BaAu2SnS4 in C2221 was studied in an optimally tuned hybrid (PBE-based), where its tuned short-range exact-exchange mixing parameter equals 27.4 % and its spread of the Wannier function used for tuning equals 2.53 Å².
Within r2SCAN+rVV10, Bi12Se19 in R-3m is found to have a mean atomic volume of 29 A^3/atom.
ordered Ca2Ge0.5Si0.5(101) in P4/mmm, no. 123 was studied in DFT (r2SCAN) (remark: on (101), N next to Ca, H to Ca and Si), where its energy barrier for dissociating gaseous NH3 on the surface (r²SCAN) equals 0.04 eV, its activation barrier Ea for NH3(ads) dissociation calculated with the r2SCAN functional equals 0.80 eV, its NH3 dissociation TS energy (r2SCAN) equals 0.04 eV and its r2SCAN final-state (FS) energy of NH3 split into neighbouring adsorbates equals -0.75 eV.
Be3Hf2O7 in P-42_1m, no. 113 was studied in DD-r2SCANH with spin-orbit coupling, where its theoretical energy gap equals 6.7 eV.
Within r2SCANh, Hg4Ti6Ta4O25 in P-1, no. 2 is found to have a mass density of 7.50 g/cm3 and a decomposition energy (negative if stable) of 45 meV atom⁻¹.
Pd(111) in Fm-3m, no. 225 was studied in DFT (r2SCAN), where its specific surface energy equals 1.6 J/m2. Measurements on Pd (fcc, Fm-3m) find a mean surface energy of 2.1 J/m².
Within r2SCAN+rVV10, Sc3Ru4Bi in Im-3m is found to have a mass density of 9.47 g/cm3, a decomposition energy (negative if stable) of 15 meV atom⁻¹, an atomisation energy per atom of 5.74 eV per atom and a density of states at the Fermi level of 0.36 per eV per atom.
Tl2CdGeTe4 in I-42m, no. 121 was studied in r2SCAN+rVV10, where its mass density equals 7.21 g/cm3, its decomposition energy (negative if stable) equals -14 meV atom⁻¹ and its atomisation energy per atom equals 2.82 eV per atom.
CoPt2 in P-3m1 was studied in DFT (r2SCAN), where its maximum local magnetic moment equals 2.19 μ_B, its net magnetization equals 0.00 T, its absolute spin polarisation at the Fermi level equals 0.00 % and its energy gain of the FM state over the most stable alternative spin configuration equals -21 meV per magnetic atom.
Within DFT (r2SCAN), LaTaSiO6 in P312, no. 149 is found to have a mass density of 6.49 g/cm3 and an atomisation energy per atom of 6.99 eV per atom.
Within r2SCAN+rVV10, UNF3 in P212121 (no spin) is found to have a mass density of 7.87 g/cm3 and an atomisation energy per atom of 5.58 eV per atom.
La2CdSe4 in I-42d was studied in r2SCAN+rVV10, where its mean atomic volume equals 26 A^3/atom.
Na4P2Se6 in P-1, no. 2 was studied in r2SCAN+rVV10, where its mean atomic volume equals 26 A^3/atom.
Within r2SCAN+rVV10, BaTiN2 in P2_1/c, no. 14 is found to have a B0 of 80 GPa.
Within r2SCAN+rVV10, CsRbSc2O4(001) in P4/nmm, no. 129 is found to have an ionization energy of 3.0 eV.
Ti2Ni5Pd in P3m1, no. 156 was studied in DFT (r2SCAN), where its mean atomic volume equals 12 A^3/atom.
K6Au2PbO2 in Fd-3m, no. 227 was studied in hybrid DFT (HSE06), where its theoretical minimum direct band gap equals 0.83 eV and its theoretical electronic band gap Eg with SOC included equals 0.34 eV.
Within hybrid DFT (HSE06), KTaN2 in Pbca is found to have a theoretical energy gap of 3.8 eV. As measured, it has a band gap of 2.5 eV (powder, diffuse reflectance).
Sr3P2O in R-3c, no. 167 was studied in DFT (r2SCAN), where its mass density equals 3.95 g/cm3, its decomposition energy (negative if stable) equals 107 meV atom⁻¹ and its atomisation energy per atom equals 4.22 eV per atom.
Mg2HgS3 in Cmc2_1, no. 36 was studied in hybrid DFT (HSE06), where its theoretical energy gap equals 3.0 eV.
Ra2Zr6N9 in P-3, no. 147 was studied in DFT (r2SCAN), where its mean atomic volume equals 23 A^3/atom.
BaLaAlSnO6 in F-43m, no. 216 was studied in a calculation of effective masses (r2SCAN on HSE06's structure, without spin-orbit coupling), where its minimum energy spacing between the highest and second-highest valence bands near the band edge equals 0.00 eV, its mh* along the lightest direction equals 1.78 m0, its largest principal effective mass of holes equals 1.78 m0, its depth of the highest opposite-spin valence state below the valence band maximum equals 0.00 eV and its splitting between the top two valence bands at the VBM equals 0.00 eV.
Within DFT (r2SCAN), silver subfluoride (Ag2F) in P-3m1, no. 164 is found to have a formation energy of -0.9 eV per atom. When it is measured, the formation enthalpy is -210.9 kJ/mol (298 K).
Within DFT (r2SCAN), MoNiB in Pnma, no. 62 is found to have a shear modulus of 164 GPa and a modulus of elasticity of 417 GPa.